Calculated properties

zinc orthosilicate-V [Imma, orthorhombic], -3.6% equibiaxial strain in (100), other strain components zero by DFT-HSE06 => theoretical lowest direct band-gap energy E_dir 4.801 eV; vs lab value: unstrained Zn2SiO4 (willemite, R-3): band gap = 5.4 eV
LiLa2TaO6 [P21/c], at 3 GPa by DFT-HSE06 => theoretical lowest direct band-gap energy E_dir 5.663 eV
zinc-blende aluminium arsenide [F-43m, cubic] by GW (G0W0 from PBE) => theoretical lowest direct band-gap energy E_dir 2.969 eV; vs lab value: smallest direct gap = 3.03 eV (zinc blende, 300 K)
Na2AgTlF6 [R3], at 2.5 GPa by DFT-HSE06 => theoretical lowest direct band-gap energy E_dir 2.892 eV
InGa3BP5 [R3m], -2.25% biaxial strain in the (11-20) plane, other dimensions held by DFT-HSE06 => theoretical lowest direct band-gap energy E_dir 0.914 eV, ΔE vs. the undeformed cell 15.35 meV per atom, avg. in-plane stress (+ = tension) -5.771 GPa
ScSeCl [Pmmn, orthorhombic], in the ScSCl lattice by HSE06+D3 => theoretical lowest direct band-gap energy E_dir 2.107 eV, Voigt–Reuss–Hill shear modulus 19.84 GPa, aggregate Young's modulus Y (VRH) 50.57 GPa, ν (Hill average) 0.274
La2Zr2O7 [Fd-3m], +2% biaxial strain in the (001) plane, other dimensions held by DFT-PBEsol => theoretical lowest direct band-gap energy E_dir 3.834 eV
PbTaNO₂ [P4mm, tetragonal], in the CaTaNO₂ lattice by DFT-PBEsol => theoretical lowest direct band-gap energy E_dir 1.640 eV
K4Pt2Te3Se [Cm], +1.6% biaxial strain in the (100) plane, other dimensions held by DFT-HSE06 => theoretical lowest direct band-gap energy E_dir 1.884 eV
PbBiSe₂F [P4/nmm, tetragonal] by WC => theoretical lowest direct band-gap energy E_dir 0.818 eV
PdN₂F₁₄ [I4/m, tetragonal], (001) plane strained biaxially by +4.5% by HSE06+D3 => theoretical lowest direct band-gap energy E_dir 4.714 eV, ΔE vs. the undeformed cell 2.156 meV per atom, avg. in-plane stress (+ = tension) 0.975 GPa
Zn₃V₂O₈ (trizinc divanadate) [R-3m, rhombohedral], (0001) plane strained biaxially by -2% by DFT-HSE06 => theoretical lowest direct band-gap energy E_dir 4.587 eV, ΔE vs. the undeformed cell 6.113 meV per atom, avg. in-plane stress (+ = tension) -4.516 GPa; vs lab value: unstrained Zn3V2O8 (Cmce): band gap = 2.96 eV (powder, UV-vis absorption edge with integrating sphere)
C₄H₁₂Br₆O₄Ta₂ [P-1, triclinic] by DD-RSH-CAM => theoretical lowest direct band-gap energy E_dir 5.076 eV
ZnTe [P6422], -2.4% biaxial strain in the (11-20) plane by DFT-HSE06 => theoretical lowest direct band-gap energy E_dir 1.233 eV, mh* (harmonic average over directions) 0.209 m_0, ΔE vs. the undeformed cell 10.26 meV per atom, avg. in-plane stress (+ = tension) -2.556 GPa; vs lab value: unstrained ZnTe (F-43m): hole mass = 0.68 m_e; unstrained ZnTe (zinc blende, F-43m): band gap = 2.25 eV
AsS (arsenic(II) sulfide) [C2/c, monoclinic] by rev-vdW-DF2 (remark: doubtful: it relaxed to a cell whose proportions differ from the given one's by over 8%) => theoretical lowest direct band-gap energy E_dir 1.443 eV
scheelite-type scandium orthovanadate, under uniaxial strain of -2.4% in the [110] direction by DFT-r2SCAN => theoretical lowest direct band-gap energy E_dir 2.555 eV; vs lab value: unstrained ScVO4 (I41/amd): optical gap = 3.49 eV (77 K, lowest band of the luminescence excitation spectrum)